First-principles data

r2SCAN+rVV10 predicts that LaTaO4 (P2/c) has a theoretical energy band gap of 4.4 eV.
GGA-PBEsol gives the (10-10) surface plane of wurtzite GaN (P63mc, No. 186) (5.6 Å film) a theoretical energy band gap of 1.8 eV. In the lab, bulk GaN (P63mc) shows a band gap of 3.39 eV (bulk).
vdW-DF predicts that the (11-20) surface plane of rhombohedral ZnGaInO4 (R3m, No. 160) (5.0 Å film) (remark: doubtful: the cells may differ in a second way, such as a distortion that only some of them made, so their differences needn't come from the stated change) has a theoretical energy band gap of 1.2 eV. Experiment gives bulk ZnGaInO4 (R-3m) a band gap of 3.5 eV (single crystal).
HSE03 predicts that a 2D form of rhombohedral graphite (C) (R-3m, No. 166) (1 layer) has a theoretical energy band gap of 0.0 eV. Experiment gives C (graphene) a band gap of 0.0 eV (monolayer, large-area graphene, zero-gap).
HSE06@PBE predicts that the (001) surface of rutile HfO2 (P42/mnm) (8.0 Å film) has a theoretical energy band gap of 4.8 eV. Measurements on bulk HfO2 (monoclinic, P21/c) find a band gap of 5.8 eV.
r2SCAN+D4 gives monoclinic In2HgSe4 (C2, No. 5) a theoretical energy band gap of 1.0 eV. As measured, In2HgSe4 (I-4) has a band gap of 1.58 eV (experimental column of Table 2).
GGA-PBEsol predicts that a (001)-oriented film of InI (about 12 Å thick, with Tl for the outermost In) has a theoretical energy band gap of 1.5 eV.
HSEsol predicts that rhombohedral Al2CS (R3m, No. 160) has a theoretical energy band gap of 1.6 eV.